Calculations on RuAg₂O₄ (Fd3̄m) with r2SCAN yield a volume of 14 Å³ per atom.
Calculations on FeGeP₂ (Pna2₁) with r2SCAN yield a net magnetic moment of 0.0 μB per atom.
Calculations on Cr₅Fe₃O₁₂ (R3) with r2SCAN yield a calculated least direct gap of 1.02 eV.
Calculations on ZnIn₂S₄ (zinc thioindate) (I4̄) with r2SCAN+rVV10 yield a formation energy of -0.8 eV per atom.
With r2SCAN, we obtain for U2B2N (R-3m) a largest atomic moment of 1.05 μB, a magnetisation of 0.00 T, a size of the spin polarisation at Fermi level of 0.0 % and a lead of parallel spins over the best other order of -13 meV per magnetic atom.
With r2SCAN, we obtain for NiCrP₄ (P2₁2₁2) a bulk modulus of 121 GPa.
Calculations on TiNF (titanium nitride fluoride) (Imma) with HSE06 yield a formation energy of -2.2 eV per atom.
With r2SCAN+D4, we obtain for Al₂Bi₃Te₃Br₉ (Cm) a formation energy of -0.9 eV per atom.
Calculations on KF3 (R-3m) with r2SCAN yield a calculated least direct gap of 3.07 eV.
With HSE06, we obtain for CoCuSrF₇ (C2/c) a calculated band gap of 3.8 eV.
Calculations on CuAgSiS₃ (Cc) with r2SCAN yield an electronic permittivity by r2SCAN of 7.00.
Calculations on Rb2NaRhF6 (Fm-3m) with r2SCAN yield a net magnetic moment of 0.0 μB per atom.
With r2SCAN, we obtain for MnNaF₄ (P2₁/c) a net magnetic moment of 0.0 μB per atom.
Calculations on Ni₄MgSr₃Na₈F₂₄ (P1) with r2SCAN yield a volume of 13 Å³ per atom.
Calculations on Zn₂Ni₂La (I4/mmm) with r2SCAN yield a net magnetic moment of 0.0 μB per atom.
In experiments on CrHgF6 (R-3), the volume is 13.54 Å³/atom (diffraction). Calculations on CrHgF₆ (R3̄) with r2SCAN+U yield a volume of 14 Å³ per atom.